First-principles data

Formula  Space group  Case  measured  Method  Remark  Volume per atom [Å^3/atom]
CuAlCr₄S₈  No. 216  under an applied pressure of 4 GPa  -  PET-OMat-S (machine-learned potential)  -  16.9
Zr₂GeSiO₈  No. 35  -  -  MACE-MPA-0 (machine-learned potential)  -  11.0
W₂SSe₃  No. 156  -  -  GFN1-xTB (tight binding)  -  18.3
wurtzite InAs  No. 186  -  InAs (F-43m): volume 27.79 Å³/atom (diffraction)  MS2  -  28.3
Ag₂Cu₃NiSn₂  No. 6  uniaxial [010] strain of -3%  -  PBE  -  16.0
Al₆N₅P  No. 156  -  -  PBE+D3(BJ)  -  11.6
InAlN2  Cm  -  -  RPBE  -  13.4
HfMoO5  Pm  -0.75% biaxial strain in the (001) plane  -  PBEsol  -  13.3
In₂TeS  No. 46  under an applied pressure of 3 GPa  -  PBE  -  27.5
Al₂PSb  No. 160  -  -  PBE  -  25.3
PtSn₄  No. 68  -  volume 23.39 Å³/atom (diffraction)  PBE  -  24.6
Ta₂O₅  No. 8  -  Ta2O5 (Pmmm): volume 12.73 Å³/atom (diffraction)  r2SCAN  -  12.9
AsCuS₂  No. 156  -  -  PBEsol  -  17.7
YLuTa₂O₈  No. 3  -  -  MACE-MPA-0 (machine-learned potential)  -  12.6
Sr₂ZrSnO₆  No. 123  -  -  PET-OMat-S (machine-learned potential)  -  14.2
MgZnO₂  No. 156  (0001)-plane biaxial strain: +1.5%  -  optB88-vdW  -  12.3
Y₈NiIn₃  No. 186  -  -  PBE  -  27.6
HfZr  No. 187  (0001)-plane biaxial strain: -3%  -  PBEsol  -  21.2
SiSn  No. 15  -  -  GFN1-xTB (tight binding)  -  26.7
Hf₅Zr₂N₇  No. 12  (010)-plane biaxial strain: +1%  -  PBE  -  12.0
Rh2O3(II)-type Ga₂O₃  -  -  Ga2O3 (C2/m): volume 10.44 Å³/atom (273 K, diffraction)  PET-OMat-S+D3(BJ) (machine-learned potential)  -  9.7
GaAlN₂  No. 156  (0001)-plane biaxial strain: -1%  -  PBEsol  -  10.8
Cu₆SbAsSe₈  No. 38  -  -  PET-OMat-S (machine-learned potential)  -  22.7
In₃AlO₆  No. 146  (101̄0)-plane biaxial strain: +2%  -  SevenNet-0 (machine-learned potential)  -  12.3
NaBiSe₂  No. 166  -  -  PBE  -  27.6
In₂GaScN₄  No. 82  (100)-plane biaxial strain: +2.4%  -  CHGNet 0.3.0 (machine-learned potential)  -  14.8
SbAlPAs  R3m  -  -  PBE  -  27.0
Te  No. 12  -  Te (P3221): volume 33.77 Å³/atom (diffraction)  PET-MAD-S 1.6 (machine-learned potential)  doubtful  32.5
NbW₂CN₂  No. 156  -  -  PBE  -  10.6
SiGe  Cm  -  -  revTPSS  -  21.5
ZrSi2  Cmcm  -1% biaxial strain in the (001) plane  unstrained ZrSi2 (Cmcm): volume 16.71 Å³/atom (diffraction)  vdW-DF2  -  17.9
AuMnSi  No. 216  -  -  PET-OMat-S (machine-learned potential)  -  18.1